InAlN2 [P3m1], -2% biaxial strain in the (11-20) plane by PBEsol (remark: doubtful) → mean electronic dielectric constant ε∞ 6.142
stishovite (silicon(IV) oxide) [P4_2/mnm], +2.4% shear strain between [001] and [100] by PBEsol → mean electronic dielectric constant ε∞ 3.513 [measured: unstrained SiO2 (amorphous): electronic permittivity = 2.25]
ScBN2 [Cm] by PBE (remark: doubtful) → mean electronic dielectric constant ε∞ 7.079
Ga5AlP6 [P3m1], +1% biaxial strain in the (0001) plane by PBE (remark: doubtful) → mean electronic dielectric constant ε∞ 10.09
hafnium trisulphide [P2_1/m], +4.5% biaxial strain in the (001) plane, other dimensions held by PBE+D3(BJ) (remark: doubtful) → mean electronic dielectric constant ε∞ 6.905, directionally averaged long-wavelength refractive index 2.628
titanium(IV) oxide [P6_222] by PBEsol → mean electronic dielectric constant ε∞ 3.663, directionally averaged long-wavelength refractive index 1.914 [measured: TiO2 (phase not stated): refractive index = 2.71; TiO2 (rutile, P42/mnm): electronic permittivity = 7.37 (weighted mean over directions)]
ZrTiCo2Sb2 [P-4m2] by PBEsol (remark: doubtful) → mean electronic dielectric constant ε∞ 19.22, directionally averaged long-wavelength refractive index 4.385
MgZn3O4 [P3m1], -2% uniaxial strain along [0001] by PBEsol (remark: doubtful) → mean electronic dielectric constant ε∞ 4.417, directionally averaged long-wavelength refractive index 2.102
ScInN2 [P3m1], +3.6% biaxial strain in the (0001) plane by PBE (remark: doubtful) → mean electronic dielectric constant ε∞ 7.469, directionally averaged long-wavelength refractive index 2.733
chalcopyrite zinc silicon diarsenide by PBE (remark: doubtful) → mean electronic dielectric constant ε∞ 13.30, directionally averaged long-wavelength refractive index 3.646 [measured: electronic permittivity = 10.475 (along c), refractive index = 3.1 (experimental value quoted from a compilation)]
Mg2CdZnTe4 [Pm] by PBEsol (remark: doubtful) → mean electronic dielectric constant ε∞ 7.321
WMoS4 [P-6m2] by LDA → mean electronic dielectric constant ε∞ 12.40
defect chalcopyrite HgAl2Se4, +3% biaxial strain in the (110) plane by PBEsol (remark: doubtful) → mean electronic dielectric constant ε∞ 7.357, directionally averaged long-wavelength refractive index 2.712
Ba2PCl [R-3m], +3% uniaxial strain along [1-100] by LDA (remark: doubtful) → mean electronic dielectric constant ε∞ 6.493, directionally averaged long-wavelength refractive index 2.548
wurtzite aluminium antimonide, -0.5% biaxial strain in the (11-20) plane by PBEsol (remark: doubtful) → mean electronic dielectric constant ε∞ 11.66 [measured: unstrained AlSb (F-43m): electronic permittivity = 10.2 (optical dielectric constant)]
beta-trisilicon tetranitride, started as P63/m by PBEsol+D3(BJ) → mean electronic dielectric constant ε∞ 4.329 [measured: electronic permittivity = 4]